r2SCAN predicts that cubic BaSrZnTeO$_6$ in F$\bar{4}$3m, no. 216 has an electron effective mass of 0.25 m_0.

HSE06+D3(BJ) gives orthorhombic TaWV$_2$S$_8$ (tantalum tungsten vanadium sulfide) in Pmm2, no. 25 ((010) in-plane biaxial strain of +2.4%) a mean atomic volume of 17.7 Å³/atom.

HSE06 gives trigonal LiYS$_2$ (lithium yttrium sulfide) in P3m1, no. 156 a computed lowest direct band-gap energy E$_{dir}$ of 4.264 eV and a hole eff. mass (directional harmonic avg.) of 0.586 m_0.

PET-OMAD-S (machine-learned potential) predicts that tetragonal In$_2$Ga$_5$N$_7$ (indium gallium nitride) in I$\bar{4}$m2, no. 119 has a c$_{44}$ of 104.9 GPa, a VRH Poisson's ratio of 0.293, an empirically estimated Vickers hardness of 11.85 GPa, an isotropic aggregate V$_P$ of 6.454 km/s, a shear sound speed (polycrystalline) of 3.493 km/s and a Debye temperature from elastic constants of 500.4 K.

PBEsol gives orthorhombic Tl$_3$IBr$_2$ in Immm, no. 71 (remark: doubtful) a hole eff. mass (directional harmonic avg.) of 0.331 m_0.

r2SCAN gives rhombohedral SnZrF$_6$ (tin zirconium fluoride) in R$\bar{3}$, no. 148 an average ε$_∞$ of 2.308, a directionally averaged long-wavelength refractive index of 1.519 and a refractive index difference n$_e$ − n$_o$ of 0.000.

HSE06 gives monoclinic MnFePt$_2$Ni$_8$ intermetallic in C2/m, no. 12 a computed E$_g$ of 0.00 eV.

r2SCAN+D3(BJ) predicts that MgVI4 in R-3m (+3.6% uniaxial strain along [11-20], other dimensions held) has a maximum site-projected spin moment of 2.831 μ_B, an energy relative to the unstrained structure of 7.028 meV/atom and a stress along the uniaxial loading direction (positive for tension) of 1.808 GPa.

vdW-DF-cx gives α-GeSe in Pnma (-1.5% biaxial strain in the (001) plane) a frequency of the lowest Γ-point optical mode (negative values denote imaginary frequencies) of 51.05 cm-1.

r2SCAN+D3(BJ)-ATM gives orthorhombic CaAg$_4$P$_2$ (calcium silver phosphide) in Cmmm, no. 65 ((001)-plane biaxial strain: +1.6%, cell clamped out of plane) a N(E) within ~0.2 eV of E$_F$ of 0.249 states/eV per atom, an energy relative to the unstrained structure of 5.717 meV/atom and an average of the two in-plane principal stresses (tension taken as positive) of 3.047 GPa.

PBEsol gives Ca4SeS5 in Cm (on the lattice of Ba4SeS5) (remark: doubtful: a control may not isolate what it is meant to, or may not be quite as described) a computed E$_g$ of 1.69 eV.

PBEsol gives rhombohedral Ti$_2$FeZn$_3$ intermetallic in R$\bar{3}$m, no. 166 (remark: doubtful) a polycrystalline shear modulus in the Voigt-Reuss-Hill approximation of 80.34 GPa, a modulus of elasticity (Hill average) of 199.7 GPa, a c$_{11}$ of 227.1 GPa, a c$_{12}$ of 84.17 GPa, a c$_{13}$ of 76.81 GPa and a c$_{33}$ of 234.1 GPa.

r2SCAN gives tetragonal EuPtSn$_2$Si (europium platinum tin silicide) in I4mm, no. 107 a computed E$_g$ of 0.00 eV.

MACE-MPA-0+D3(BJ) (machine-learned potential) gives trigonal Ag$_2$InGaO$_4$ (silver indium gallium oxide) in P$\bar{3}$m1, no. 164 a ΔH$_f$ of -1.27 eV per atom.

HSE06 predicts that rhombohedral Al$_2$PSb in R3m, no. 160 (uniaxially strained by +2.25% along [0001], zero transverse strain) has a mean NN distance of 2.489 Å, a distance from aluminum to the closest atom in its first coordination shell of 2.403 Å and a longest center-to-vertex distance in the Al coordination polyhedron of 2.700 Å.

r2SCAN gives triclinic Y$_4$Al$_3$GaO$_{12}$ (yttrium aluminum gallium oxide) in P$\bar{1}$, no. 2 (remark: doubtful) a hole eff. mass (directional harmonic avg.) of 1.170 m_0.

LDA gives H6O2ICl in R3m (remark: doubtful: it relaxed to a cell whose proportions differ from the given one's by over 8%) a c$_{33}$ of 13.02 GPa, a c$_{44}$ of 10.02 GPa, a Γ-point frequency of the computational cell's topmost phonon branch of 2847 cm-1, an energy of mixing ΔE$_{mix}$ (reference states: H$_3$OI and H$_3$OCl, both in space group R3m) of 7.722 meV/atom and a VRH Poisson's ratio of 0.286.

MN15-L predicts that tetragonal Mg$_2$HgZn$_2$Se$_5$ (magnesium mercury zinc selenide) in I$\bar{4}$m2, no. 119 (at 1 GPa) has a computed lowest direct band-gap energy E$_{dir}$ of 1.688 eV.

Experimentally, ZnTe (P63mc) has a band gap of 2.3 eV (nanostructure, micro-photoluminescence of single nanowires at room temperature). GW (G0W0@PBE) predicts that wurtzite zinc telluride in P6$_3$mc, no. 186 has a computed E$_g$ of 2.29 eV.

r2SCAN gives tetragonal InAl$_4$N$_5$ (indium aluminum nitride) in I$\bar{4}$, no. 82 a c$_{33}$ of 285.0 GPa, a c$_{44}$ of 166.6 GPa, a VRH Poisson's ratio of 0.257, an empirically estimated Vickers hardness of 17.13 GPa, an isotropic aggregate V$_P$ of 8.973 km/s and a shear sound speed (polycrystalline) of 5.130 km/s.

rMS-RPBEl predicts that ScCoFeGe2 in I-4m2 (-0.75% biaxial strain in the (001) plane) has a mean atomic volume of 14.6 Å³/atom.

r2SCAN+SOC gives trigonal Nb$_4$CN$_3$ in P$\bar{3}$m1, no. 164 a N(E) within ~0.2 eV of E$_F$ of 0.281 states/eV per atom.

rVV10 predicts that triclinic MoOBr$_4$ in P1, no. 1 has a mean atomic volume of 25.9 Å³/atom.

PBEsol predicts that tetragonal LaPdMnGe$_2$ (lanthanum palladium manganese germanide) in I$\bar{4}$m2, no. 119 ((110) in-plane biaxial strain of -1%) has a frequency of the lowest Γ-point optical mode (negative values denote imaginary frequencies) of 72.18 cm-1.